Compound	Symmetry	System	Method	Result	experimental value
triclinic C5H4N2O3S2	No. 2	at 0.5 GPa	r2SCAN+D3(BJ)	average volume per atom 10.5 Å^3/atom	C5H4N2O3S2 (P-1) at ambient pressure: volume 11.38 Å³/atom (293 K, diffraction)
hexagonal antimony(V) chloride	No. 194	at 1 GPa	r2SCAN+D3(BJ)	calculated smallest direct gap 1.864 eV	-